[vdW-DF2] K2PdSe10 (potassium palladium selenide) in Pbam, #55: ΔE_f = -0.40 eV per atom
[vdW-DF2] rubidium tetrachlorocuprate in Cmce, #64: bulk modulus K = 18 GPa
[DFT-r2SCAN] pyrite-type zinc disulfide: cell volume per atom = 17.6 A^3/atom
[optB86b-vdW] yttrium nickel borocarbide in I4/mmm, #139: elastic stiffness constant C33 = 274 GPa, elastic stiffness constant C44 = 62.4 GPa, elastic stiffness constant C66 = 131 GPa; vs observed: C33 256.1 GPa (77 K, ultrasonic phase method), C44 64.4 GPa (single crystal, 300 K, resonant ultrasound spectroscopy), C66 142 GPa (single crystal, 300 K, resonant ultrasound spectroscopy)
[PBE+D3] lanthanum hafnate pyrochlore: highest Γ-point phonon frequency including LO-TO splitting = 742 cm⁻¹
[vdW-DF2] Pb2Nb2O3(SeO3)4 in C2/c, #15: cell volume per atom = 16.9 A^3/atom; vs observed: volume 15.45 Å³/atom (293 K, diffraction)
[G0W0 from HSE06] calcite-type gallium borate in R-3c, #167, r2SCAN-optimized structure: computed E_g = 7.76 eV
[revPBE+D3] BaNd2ZnO5 (barium neodymium zinc oxide) in I4/mcm, #140 (remark: of the electrons alone, at long wavelengths): refractive index (RI) = 2.19, birefringence = 0.0206
[G0W0 from r2SCAN] YLF in I4_1/a, #88, r2SCAN-optimized structure: computed minimum direct energy gap = 12.49 eV; vs observed: band gap 10.3 eV (scheelite, single crystal)
[r2SCANh] CsTmZnTe3 (cesium thulium zinc telluride) in Cmcm, #63, after r2SCAN+rVV10 structural relaxation (remark: 4f levels left out): computed minimum direct energy gap = 2.24 eV
[RPBE] cubic barium fluoride in Fm-3m, #225: TO phonon frequency at Γ = 141 cm⁻¹; vs observed: zone-centre TO phonon 187.5 cm⁻¹ (fluorite, 298 K)
[rVV10] Cu6Sn5 intermetallic in C2/c, #15: cell volume per atom = 18.9 A^3/atom; vs observed: volume 17.78 Å³/atom (diffraction)
[RPBE] Tl4CdI6 (thallium cadmium iodide) in P4/mnc, #128 (remark: it relaxed far from the starting structure): lattice parameter a = 10.242 Å, lattice parameter c = 10.502 Å; vs observed: a = 9.222, c = 9.603 Å (Tl4HgBr6 type)
[DFT-PBEsol] strontium carbide-I: cell volume per atom = 18.5 A^3/atom; vs observed: volume 19.09 Å³/atom (diffraction)
[vdW-DF2] dysprosium(III) sulfide in Pnma, #62: lattice parameter a = 7.549 Å, unit cell dimension b = 3.958 Å, lattice parameter c = 15.518 Å; vs observed: a = 7.282, b = 3.878, c = 15.14 Å (295 K, powder X-ray diffraction, on the paper's own axes)
[HSE06 with spin-orbit coupling] In4(P2S6)3 in P2_1/c, #14, after r2SCAN+rVV10 structural relaxation: computed E_g = 2.54 eV